Computed values

HfO8Ti2Zr (Cmm2), under uniaxial strain of -0.5% in the [100] direction by GGA-PBEsol (remark: without LO-TO splitting) → highest optical phonon frequency at Γ 794 cm^-1
NbS2, 2D sheet by GGA-PBE → min. optical phonon freq. at Γ (imag. as negative) 211.0 cm^-1
Hf3NbS8 (Pm-3m), at p = 4.5 GPa by GGA-PBE → atomic volume 19.0 Å3/atom
GaInO6Sc2 (R3) by r²SCAN+D3(BJ) → min. optical phonon freq. at Γ (imag. as negative) 157.1 cm^-1, average high-frequency dielectric constant 4.309, orientationally averaged refractive index in the long-wavelength limit 2.076, extraordinary minus ordinary refractive index -0.054
Al3N4Y (Pm) by GGA-PBE → atomic volume 12.4 Å3/atom
MnZn3 (Pm-3m) by optB88-vdW → D(E) averaged from about 0.2 eV below to about 0.2 eV above E_F 0.562 states/eV per atom, ⟨v_F⟩ 4.870 10⁵ m/s, spin polarization ratio near the Fermi energy -21.42 %, maximum local spin moment 2.763 Bohr magnetons; vs measured: MnZn3 (α): ordered moment 2.5 μB (for Mn, neutron diffraction)
FeGeNi (P63/mmc), +0.8% biaxial strain parallel to (11-20) by LDA → D(E) averaged from about 0.2 eV below to about 0.2 eV above E_F 1.129 states/eV per atom, spin polarization ratio near the Fermi energy -51.15 %, maximum local spin moment 1.555 Bohr magnetons
Ca2Pb3Sn3 (P-4m2), +1.5% biaxial strain parallel to (001) by revPBE → theoretical E_gap 0.00 eV
CdS3Zn2 (P3m1), under uniaxial strain of -3.6% in the [1-100] direction by GGA-PBE → electron effective mass m* 0.15 mₑ
Cr6Ge6Y (P6/mmm), under uniaxial strain of -0.5% in the [0001] direction by GGA-PBE → D(E) averaged from about 0.4 eV below to about 0.4 eV above E_F 0.789 states/eV per atom
hexagonal-diamond Ge (P63/mmc), +1.2% biaxial strain parallel to (0001) by PET-MAD-S 1.6 (machine-learned potential) → atomic volume 23.5 Å3/atom; vs measured: unstrained Ge (Fd-3m): volume 22.64 Å³/atom (298 K, diffraction)
CoCu2Pt (P4mm) by SCAN → magnetic moment 0.51 μ_B/atom